Calculated properties

orthorhombic KNp2Se6 (No. 71), Ba_K, substitution level 1/4 by PBEsol -> lattice constant a 4.006 Å, lattice constant b 5.433 Å, lattice constant c 21.16 Å, mean distance from the doped site to its 8 nearest neighbours 3.290 Å, change in volume per atom -0.715 %
beta-Nb2C (P-31m) by vdW-DF3-opt1 (remark: doubtful: it includes the strain energy of another functional's geometry) -> formation energy -0.56 eV per atom; vs lab value: Nb2C (phase not stated): formation enthalpy -45.4 kcal/mol (298 K)
Sr2CeIrO6 (P21/c) by r²SCAN -> density of states within about 0.4 eV of the Fermi level 0.370 states/eV per atom, spin polarisation near the Fermi level -65.25 %, largest spin moment on one atom 0.662 μB
trigonal Co8Ta3W (No. 156), Ti_Ta (next to 12 Co, 1 Ta and 3 W), substitution level 1/9 by r²SCAN -> substitution energy -0.11 eV
triclinic C6MoTa3Ti4 (No. 1) by HSE06 -> volume 11.7 Å³ per atom
monoclinic Ag7In3 (No. 12), (1 0 0) face, 7.3 Å slab by PET-OMat-S (machine-learned potential) -> surface energy 0.64 J/m²
RhGe4 (P3121) by r²SCAN -> lattice constant a 6.216 Å, lattice constant c 7.829 Å, density 7.481 g/cm³, mean distance to the nearest neighbour 2.540 Å, shortest distance between two atoms 2.516 Å; vs lab value: a = 6.19, c = 7.802 Å (hexagonal, synthesised at 2.5 GPa), density 7.56 g/cm³ (calculated from X-ray cell)
monoclinic Ga6SSe5 (No. 8), two-dimensional structure, 1 ML by HSE06+D3(BJ) (remark: doubtful) -> electron effective mass 0.21 electron masses
Ca2TaPt3Si4 (C222), Ni substituting for Pt (4-fold site), 1 in 9 by vdW-DF2 -> density of states within about 0.4 eV of the Fermi level 0.470 states/eV per atom
monoclinic MgS3Se3Zn5 (No. 8) by r2SCAN0 -> computed widest gap near the Fermi level 3.969 eV, computed gap between filled and empty levels 3.969 eV
Nb2W, (001) film, about 10 Å thick by r²SCAN -> density of states within about 0.2 eV of the Fermi level 1.145 states/eV per atom
orthorhombic Cu2GeO6Sn (No. 25) by rev-vdW-DF2 (remark: doubtful: the cell and its end members may not have kept one structure) -> energy of mixing from CuGeO3 and CuSnO3 in the Pmma structure 40.12 meV/atom
zircon (O4SiZr) by DD-r2SCANH -> computed widest gap near the Fermi level 7.707 eV, computed gap between filled and empty levels 7.707 eV; vs lab value: band gap 6.5 eV (body-centred tetragonal, approximate experimental value)
orthorhombic Ge2NbSi4W2 (No. 42), Mn_Nb, substitution level 1/4 by PBEsol -> substitution energy 1.04 eV
SiGe (C2), (100) surface, 7.9 Å film, hydrogen-capped by MS-PBEl -> computed band gap 2.05 eV; vs lab value: Si0.5Ge0.5 (alloy, amorphous): optical gap 1.45 eV (film, hydrogenated a-Si,Ge:H, about 50 at.% Ge, glow discharge, Tauc plot)
In5AlAs3Sb3 (Amm2) by LDA -> computed band gap 0.00 eV
rhombohedral Nb2Ni6Ta5 (No. 166) by PBEsol -> bulk modulus 231 GPa
ilmenite NiTiO3 (R-3), Cu substituting for Ni, 12.5% Cu by DD-r2SCANH (remark: not the ground state) -> largest spin moment on one atom 1.707 μB
scheelite-type CaO4W by PBEsol -> volume 12.8 Å³ per atom; vs lab value: volume 13.02 Å³/atom (298 K, diffraction)
monoclinic AsCdPPb (No. 9), (0 1 0) face, 4.3 Å slab by r2SCANh -> computed smallest direct gap 1.748 eV
Ti3AuN2 (P63/mmc), neutral Ti-on-Au antisite, 48-atom cell, from the pure elements by PBEsol -> formation energy 0.18 eV
cubic CoPSe (No. 198), (0 0 1) face, 11.0 Å slab by HSE06 -> computed smallest direct gap 1.065 eV
HfZr2TiS8 (Pm) by HSE06+D3 -> volume 22.2 Å³ per atom
tetragonal FeGa2Pt9 (No. 123), Ga_Pt^{0} (site 3 of 4), 48-atom supercell by r²SCAN (remark: not the ground state) -> density of states within about 0.4 eV of the Fermi level 0.544 states/eV per atom, spin polarisation near the Fermi level 1.49 %, net spin moment of the cell 20.36 μB, largest spin moment on one atom 3.653 μB